Computed values

Bi1 O6 Ru1 Tc1 (P-31c) by DFT-r2SCAN => theoretical density 7.23 g/cc, ΔE vs. competing phases 46 meV/atom, cohesive energy (E_coh) 4.90 eV per atom
Bi2 Mg1 Pt2 (I4/mmm) by DFT-r2SCAN => theoretical density 12.86 g/cc, ΔE vs. competing phases 153 meV/atom, cohesive energy (E_coh) 3.90 eV per atom, Fermi-level density of states 0.45 per eV per atom
Er2Ir6B (Cm) by DFT-PBE => bulk modulus 214 GPa
RbPaS3 (Pm-3m) by r2SCAN+rVV10 => net magnetic moment μ 0.00 μ_B/atom
I1 Sc1 Te1 (Pmmn) by r2SCAN+D4 => theoretical density 4.85 g/cc, ΔE vs. competing phases 5 meV/atom
Br6 Nb2 Se1 Te1 (P2) by r2SCAN+D4 => theoretical density 4.85 g/cc, ΔE vs. competing phases 9 meV/atom
BaPtF6 (R-3) by HSEsol => formation energy per atom -2.57 eV per atom
Ac1 O4 Ta1 (C2/c) by DFT-HSE06 => calculated band-gap energy 5.90 eV
O4 Rb4 Rh1 (I4/m) by DFT-r2SCAN => highest magnetic moment on any atom 1.34 Bohr magnetons, μ0M 0.00 T, lowest energy among non-FM spin configurations, referenced to FM -8 meV per magnetic atom
F3 O1 V2 (Amm2) by r2SCAN+U => theoretical density 4.15 g/cc, ΔE vs. competing phases 18 meV/atom
Ba1 Bi1 I1 O2 (Cmcm) by DFT-r2SCAN => r2SCAN electronic dielectric constant 4.35
Al1 Cr1 F6 (Fm-3m) by r2SCAN+U+rVV10 => net magnetic moment μ 0.00 μ_B/atom
trirutile cobalt(II) antimonate by DFT-r2SCAN => formation energy per atom -1.52 eV per atom
Cs4BSe2I3 (P-62m), no spin by DFT-r2SCAN => volume 49.9 Å³ per atom
diboron trioxide (B2O3) (P1) by DFT-r2SCAN => volume 7.4 Å³ per atom [expt.: B2O3 (P3121): volume 9.05 Å³/atom (diffraction)]
Al1 Be1 Li2 Na1 S4 (P2_1), spin-unpolarized by r2SCANh => calculated band-gap energy 5.10 eV
KFeRuF7 (Imma) by DFT-r2SCAN => maximal altermagnetic spin-splitting energy 0.21 eV, average AM spin splitting 0.052 eV, energy gain of the most stable altermagnetic configuration over the lowest non-altermagnetic one 7.3 meV per magnetic atom
Rb2Sc2SnSe5 (P21/m) by r2SCAN+rVV10 => volume 30.7 Å³ per atom
Cl6 Nb1 W1 (C2) by r2SCAN+U+rVV10 => theoretical density 4.38 g/cc, ΔE vs. competing phases 65 meV/atom
As1 Au1 K2 (C2/c) by DFT-r2SCAN => calculated band-gap energy 1.08 eV
Ba1 Ge2 Li2 Mg2 (R-3m) by DFT-r2SCAN => theoretical density 3.59 g/cc, ΔE vs. competing phases -15 meV/atom, cohesive energy (E_coh) 2.85 eV per atom, Fermi-level density of states 0.05 per eV per atom
Cu2 Ga2 S5 Zn1 (C2) by DFT-HSE06 => calculated band-gap energy 2.16 eV
lithium gallium disulfide (LiGaS2) (I-42d) by vdW-DF3-opt2 => calculated band-gap energy 2.89 eV [expt.: LiGaS2 (Pna21): band gap 4.15 eV]
Ta4 Te1 (P4/nmm) by DFT-PBE => formation energy per atom -0.13 eV per atom
Co1 Pd2 S4 (Fd-3m) by DFT-r2SCAN => theoretical density 5.58 g/cc, ΔE vs. competing phases 111 meV/atom, cohesive energy (E_coh) 3.89 eV per atom, Fermi-level density of states 0.41 per eV per atom
neodymium sesquioxide (Nd2O3) (Pmmn) by DFT-r2SCAN => formation energy per atom -3.58 eV per atom [expt.: Nd2O3 (A-type, P-3m1): formation enthalpy -1809 kJ/mol]
rock-salt lanthanum monophosphide by BEEF-vdW => theoretical density 5.05 g/cc [expt.: density 5.22 g/cm³]
Mg3 Po1 Se2 (Imm2) by DFT-HSE06 => calculated Eg^dir 2.15 eV
AgSbS2 (C2/c) by DFT-HSE06 => calculated Eg^dir 1.25 eV, theoretical density 5.38 g/cc, ΔE vs. competing phases 45 meV/atom [expt.: AgSbS2 (miargyrite, C2/c): density 5.25 g/cm³ (specific gravity of mineral); AgSbS2 (miargyrite, monoclinic, Cc): band gap 1.72 eV (powder, diffuse reflectance spectroscopy)]
LaTa2O6 (C2/c) by DFT-r2SCAN (remark: the magnetic order is undecided) => net magnetic moment μ 0.00 μ_B/atom
Pt2TiSi (Cmcm), no spin by DFT-r2SCAN => volume 15.0 Å³ per atom
K2NbClF6 (Fmm2) by PET-OMat, harmonic (on a structure that the potential relaxed and DFT didn't) => lowest Γ-point optical phonon frequency from a machine-learned potential (negative if imaginary) 41 cm-1, highest Γ-point phonon frequency without LO-TO splitting (machine-learning potential) 584 cm-1, phonon ω_min over cell-doubling q (ML potential, < 0 if imaginary) 29 cm-1, largest imaginary phonon frequency from a machine-learning potential (given as negative, 0 if none) 0 cm-1, maximum phonon frequency (machine-learning potential) 602 cm-1, average vibrational frequency calculated with a machine-learned force field 233 cm-1